## Sr2HfZrO6 (Pmm2), at 12 GPa
LDA results
average electron effective mass: 0.52 mₑ

## trigonal lithium niobate, pressurized to 3 GPa
PBE results
remark: doubtful
average electron effective mass: 1.08 mₑ

## rhombohedral YAl4N5 (R-3m)
PBEsol results
average electron effective mass: 0.46 mₑ

## cubic silver tantalate, (001) in-plane biaxial strain of -3%
revPBE results
average electron effective mass: 0.34 mₑ

## monoclinic BaNCTeCl (P21/m), (100) in-plane biaxial strain of -2.4%
PBE results
average electron effective mass: 1.59 mₑ

## 3R-MoSSe, uniaxially strained by -2% along [11-20]
PBE+D3(BJ) results
remark: doubtful
average electron effective mass: 0.56 mₑ

## cubic SrTiO3 (Pm-3m)
TASK results
average electron effective mass: 0.64 mₑ
measured: electron mass 1.8 mₑ (roughly, a density-of-states mass, at light doping, below 9 K, from the electronic specific heat, on Nb-doped single crystals)

## Cs2HgS2O6 (R-3m)
revPBE results
remark: doubtful: it relaxed to a cell whose proportions differ from the given one's by over 8%
average electron effective mass: 0.44 mₑ

## monoclinic ordered Mg0.5Zn0.5Al2O4 (Cm)
PBE results
average electron effective mass: 0.34 mₑ

## Y2Ga3N5 (I4/mmm)
rSCAN results
average electron effective mass: 0.29 mₑ

## tetragonal HfGeSi2O8 (I-4m2), constrained to the HfSnSi2O8 lattice
PBE results
average electron effective mass: 0.33 mₑ

## monoclinic Ga5AlN6 (Cm), uniaxially strained by -1.2% along [010]
PBE results
average electron effective mass: 0.19 mₑ

## hexagonal TiSiC2 (P63mc)
PBEsol results
average electron effective mass: 0.64 mₑ

## CuAu-ordered InGaP2 (P-4m2)
PBE+D3 results
average electron effective mass: 0.07 mₑ
measured: InGaP2 (alloy, F-43m): electron mass 0.092 m_e (film, optically detected cyclotron resonance)

## monoclinic Mg5ZnO6 (C2/m), (001) in-plane biaxial strain of -1.2%
PBEsol results
average electron effective mass: 0.34 mₑ

## trigonal potassium hexafluorogermanate
r2SCAN results
average electron effective mass: 0.69 mₑ